Simulation summary

| crystal | space group | system | observed | method | remark | result |
|---|---|---|---|---|---|---|
| HfSnS4 | P-3m1 | +1% uniaxial strain along [11-20] | - | PET-OMat-S+D3(BJ) (machine-learned potential) | - | volume 22.2 Å³ per atom |
| ReSSe | P-6m2 | - | - | LAK | - | density of states within about 0.4 eV of the Fermi level 0.691 states/eV per atom |
| hexagonal close-packed Lu | - | - | - | WC | without LO-TO splitting | highest zone-center phonon frequency 130 cm⁻¹ |
| InGaAlN3 | P3m1 | - | - | DFT-PBE | - | shear modulus (Hill average) 80.97 GPa; Young's modulus (Hill average) 206.9 GPa; elastic constant C11 282.2 GPa; elastic constant C12 94.12 GPa; elastic constant C13 76.50 GPa |
| GaB2N3 | R32 | - | - | r2SCAN+D3(BJ) | - | density 3.428 g/cm³; mean distance to the nearest neighbour 1.532 Å; lattice constant a 4.710 Å; lattice constant c 20.17 Å; mean distance from the Ga site to its 3 nearest neighbours 1.737 Å |
| TaIrAl2 | I-4m2 | +1.2% uniaxial strain along [110] | - | revTPSS | doubtful: it includes the strain energy of another functional's geometry | energy relative to the unstrained cell 1.727 meV/atom |
| D019 Mg0.75Cd0.25 | - | - | - | revPBE+D3(BJ) | - | volume 20.1 Å³ per atom |
| RuWCN | P-6m2 | - | - | PET-OMat-S (machine-learned potential) | without LO-TO splitting | highest zone-center phonon frequency 608 cm⁻¹ |
| dolomite-type BaB2SnO6 | - | - | - | HSE06@PBE | - | calculated band gap 5.69 eV |
| cubic SrTiO3 | Pm-3m | - | highest zone-centre phonon 546.1 cm⁻¹ (cubic perovskite, single crystal, 300 K, FTIR reflectivity) | DFT (LDA) | without LO-TO splitting | highest zone-center phonon frequency 560 cm⁻¹ |
| MnP-type PtGe | - | -0.8% biaxial strain in the (001) plane | unstrained PtGe (Pnma): volume 16.08 Å³/atom (diffraction) | DFT-PBEsol | - | volume 16.1 Å³ per atom |
| LiGePO5 | Pnma | - | - | DFT (LDA) | - | formation energy -2.38 eV per atom |